Computed values

Fe3Ir5 [P2/m, #10] by r2SCAN => cell volume per atom 14 Å³/atom
N [C2/c, #15], at 6 GPa by r²SCAN+D3(BJ) => cell volume per atom 13 Å³/atom
Ge3Sn8C [P3m1, #156], +3% biaxial strain in the (0001) plane by PBEsol => cell volume per atom 30 Å³/atom
ordered Mg0.5Cd0.5S [Amm2, #38] by r²SCAN-L => cell volume per atom 25 Å³/atom
HfZrTiSe6 [Cm] by rev-vdW-DF2 => cell volume per atom 24 Å³/atom
SnIn4S7 [P-3m1, #164] by rev-vdW-DF2 => cell volume per atom 23 Å³/atom
orthorhombic Ba2In2O5, -1% biaxial strain in the (001) plane by r2SCAN => cell volume per atom 17 Å³/atom [measured: unstrained Ba2In2O5 (Ima2): volume = 16.97 Å³/atom (diffraction)]
Lu3Si [Pm-3m] by PBEsol => cell volume per atom 22 Å³/atom
RuVCoGa [F-43m, #216] by LDA => cell volume per atom 12 Å³/atom
SbO2IF8 [P21/c] by HSE06+D3(BJ) => cell volume per atom 14 Å³/atom [measured: volume = 14.60 Å³/atom (diffraction)]
Sc2Bi2TeSe [P4mm, #99], -1% biaxial strain in the (100) plane by r2SCAN => cell volume per atom 26 Å³/atom
C26H28N4O2 [P2_1/c, #14] by HSE06+D3(BJ) (remark: doubtful: the cell isn't fully relaxed) => cell volume per atom 9 Å³/atom [measured: volume = 9.32 Å³/atom (243 K, diffraction)]
Li2CrBr4 [C2/m, #12], +0.8% biaxial strain in the (010) plane by PBEsol => cell volume per atom 23 Å³/atom
HfZrTaS6 [P3m1, #156], at 0.5 GPa by rev-vdW-DF2 => cell volume per atom 21 Å³/atom
CrAu3 [I4/mmm, #139] by PET-OMat-S (machine-learned potential) => cell volume per atom 17 Å³/atom
La2Rh4FeBi3 [P-4m2, #115] by HSE06 (remark: not the ground state) => cell volume per atom 22 Å³/atom
B5N3As2 [Cm, #8], +2% biaxial strain in the (001) plane by MACE-MPA-0 (machine-learned potential) => cell volume per atom 9 Å³/atom
1T-SnSe2, +1.5% biaxial strain in the (10-10) plane by r²SCAN+D3(BJ) => cell volume per atom 27 Å³/atom [measured: unstrained SnSe2 (P-3m1): volume = 25.74 Å³/atom (diffraction)]
ordered Mg0.25Zn0.75Te [P-43m, #215] by HISS => cell volume per atom 30 Å³/atom
MgZn3STe3 [R3m, #160] by PET-OMat-S (machine-learned potential) => cell volume per atom 28 Å³/atom
SrCu2O3 [Pmmn, #59], -0.8% biaxial strain in the (010) plane by LDA => cell volume per atom 12 Å³/atom
Ag2ZnSnS3Te [Cm, #8], Cm order with 100% unlike pairs by PET-OMat-S (machine-learned potential) => cell volume per atom 26 Å³/atom
TiCo [Pm-3m, #221] by MACE-MPA-0 (machine-learned potential) (remark: not the ground state) => cell volume per atom 13 Å³/atom
MnCrP2 [P6_3/mmc, #194] by r²SCAN-L (remark: doubtful) => cell volume per atom 13 Å³/atom